First-principles data

| Formula | Space group | System | experiment | Method | Computed energy band gap [eV] |
|---|---|---|---|---|---|
| BaSO3 | P21/m | - | - | PBEsol+D3(BJ) | 4.25 |
| MgS₃Zn₂ | P3m1, #156 | +1% isotropic strain within the (0001) plane | - | DD-r2SCANH | 4.07 |
| Sn3C2Ge | Cm | - | - | HSE06 | 0.00 |
| AsBa₂Mg₄P₂Sb | I4mm, #107 | - | - | mTASK | 2.50 |
| K2MnCl4Br2 | I4/mmm | -1.2% biaxial strain in the (001) plane | - | EV93 | 0.96 |
| AlNbO₄ | F4̄3m, #216 | under an applied pressure of 2 GPa | - | rMGGAC | 5.69 |
| ScZrNi2 | P4/mmm | - | - | HISS+SOC | 0.00 |
| LaO₄Sr | Cm, #8 | +1.5% isotropic strain within the (100) plane | - | HSE06 | 0.00 |
| CuScSi | P6₃/mmc, #194 | +1.6% isotropic strain within the (0001) plane | - | r²SCAN | 0.00 |
| Ga₂Ir₃Zn | P4/mmm, #123 | - | - | PBEsol | 0.00 |
| AgLu₂Sc₃Se₈ | R3m, #160 | - | - | DD-RSH-CAM+SOC | 2.58 |
| LiSb₃Ti₂ | P4̄m2, #115 | - | - | PBEsol+SOC | 0.00 |
| AgCaGaPd | R3m, #160 | - | - | HSE06 | 0.00 |
| AuO₆Sc₃ | P1̄, #2 | - | - | r2SCAN+D3(BJ) | 2.21 |
| Na₂Se | P3̄m1, #164 | - | - | PBEsol+SOC | 1.05 |
| Fe4GaZn | P-1 | - | - | optB88-vdW | 0.00 |
| Al₆BGaN₈ | F4̄3m, #216 | under an applied pressure of 3 GPa | - | HSE06 | 4.50 |
| Co₄TaW | Cmmm, #65 | in the unit cell of TaWMo₄ | - | HSE06 | 0.00 |
| CN₄Ti₂V₃ | P6̄m2, #187 | - | - | HSE06 | 0.00 |
| coesite (O₂Si) | - | -1.2% isotropic strain within the (100) plane | unstrained O2Si (amorphous, fused silica): band gap = 9.0 eV (298 K) | DD-r2SCANH | 10.32 |
| SrPb2Te3 | P-3m1 | - | - | PBE0-1/3 | 2.55 |
| Cd₃Mg₂Se₅ | R3m, #160 | - | - | rVV10 | 0.86 |
| F₆PdTl₂ | Fm3̄m, #225 | -2.25% uniaxial deformation along [110], cell otherwise fixed | - | HSE06 | 2.93 |
| C₂Cl₄S₂ | P2₁/c, #14 | under an applied pressure of 1.5 GPa | - | DD-RSH-CAM | 5.52 |
| Al₃RhRu₂ | Cmmm, #65 | - | - | PBEsol | 0.00 |
| CaMg₂Sb₂ | P3̄m1, #164 | under an applied pressure of 4 GPa | - | HSE06@PBE | 1.15 |
| Ga₃GdO₆ | R3, #146 | uniaxial strain ∥ [0001]: -1.2% | - | LDA+U | 2.76 |
| Cu₂NbZr | P4mm, #99 | - | - | HSE06 | 0.00 |
| vacancy-ordered double perovskite Rb2SnBr6 | Fm-3m | +2.25% biaxial strain in the (001) plane, other dimensions held | - | PBE0@PBE | 3.13 |
| As₂BaCa₂ | P3̄m1, #164 | - | - | ωB97X | 6.21 |
| tetradymite-type Bi2Te2Se | R-3m | +1.8% shear strain between [11-20] and [1-100] | unstrained Bi2Te2Se (kawazulite, rhombohedral tetradymite-type, R-3m): band gap = 0.3 eV (single crystal, 295 K, infrared reflectance with Kramers-Kronig analysis) | evGW0@r2SCAN | 0.66 |
| CoPPd | P4/nmm, #129 | - | - | LDA | 0.00 |